crystal & symmetry & case & method & remark & result & experimental value \\
\hline
LuGaAl₂Se₆ & No. 160 & - & MACE-MPA-0+D3(BJ) (machine-learned potential) & without LO-TO splitting & highest-frequency Γ mode without LO–TO splitting 435 1/cm & - \\
Zn2SeSF2 & P1 & - & PET-MAD-S 1.6+D3(BJ) (machine-learned potential) & - & mixing energy relative to ZnSeF and ZnSF in the C2 structure 0.924 meV atom⁻¹ & - \\
SrMgAl₂ & No. 160 & - & SevenNet-l3i5 (machine-learned potential) & - & bulk modulus B 42 GPa & - \\
ordered In₁.₅Al₀.₅Se₃ & No. 146 & - & DFT (PBEsol) & - & volume 24 Å³/atom & - \\
Hf₂VW & No. 225 & on the lattice of Nb2VW & r²SCAN+D3(BJ) & - & N(E) within ~0.2 eV of E_F 0.947 states/eV per atom; mean Fermi velocity ⟨v_F⟩ 4.660 10⁵ m/s; spin polarization near E_F 1.62 %; largest single-site spin moment (m_max) 2.220 μB & - \\
SnGeSe4 & C2 & - & r²SCANh & - & computed E_g (direct) 2.462 eV & - \\
Cd4S3Se & I4/mmm & - & r2SCAN meta-GGA & without LO-TO splitting & highest-frequency Γ mode without LO–TO splitting 250 1/cm & - \\
3C-carborundum & No. 216 & +4.5% biaxial strain in the (111) plane & r2SCAN meta-GGA & without LO-TO splitting & highest-frequency Γ mode without LO–TO splitting 782 1/cm & unstrained SiC (3C (zinc blende), F-43m): highest zone-centre phonon 797.5 cm⁻¹ (292 K, FTIR reflectance) \\
AgZrZn₂ & No. 38 & - & DFT (PBEsol) & - & crystallographic density D_x 8.273 g cm⁻³; mean nearest-neighbour distance 2.667 angstrom; unit cell dimension a 4.223 angstrom; lattice constant b 2.845 angstrom; length of lattice vector c 11.02 angstrom; ⟨d_NN⟩ (Ag site, 13-fold coordination) 2.918 angstrom & - \\
TiRu₂RhAl₂ & No. 65 & - & r2SCAN meta-GGA & without LO-TO splitting & highest-frequency Γ mode without LO–TO splitting 348 1/cm & - \\
ScGaAlN₃ & No. 107 & +4.5% biaxial strain in the (110) plane & r2SCAN meta-GGA & - & volume 10 Å³/atom & - \\
zirconium orthogermanate & No. 119 & - & DFT (PBEsol) & - & formation enthalpy -2.5 eV/atom & - \\